Formula  Symmetry  System  Method  Result  measured
HgGdCsSe3  Cmcm, No. 63  -  PBE+U  cell volume per atom 33 Å³ per atom  volume = 30.58 Å³/atom (153 K, diffraction)
TiMo2S3Se3  -  two-dimensional crystal  HSE06  calculated E_gap 0.0 eV  -
CeOTe  P3m1  -0.8% biaxial strain in the (11-20) plane  PBE  cell volume per atom 25 Å³ per atom  -
InNaCs2I6  P4/mmm, No. 123  -  PET-OMAD-S (machine-learned potential)  enthalpy of formation -1.2 eV per atom  -
ZrCs2F4I2  P4/mmm, No. 123  -  vdW-DF-C09  calculated E_gap 0.0 eV  -
CdMn5Se  P4/mmm, No. 123  -  PET-OMat-S (machine-learned potential)  elastic tensor component C44 38.46 GPa  -
HgZnS2  P3m1  +1.6% uniaxial strain along [0001]  PBE  calculated E_gap 0.3 eV  -
Cr2ZrHf2Si3  Cmcm, No. 63  -  PBE  enthalpy of formation -0.6 eV per atom  -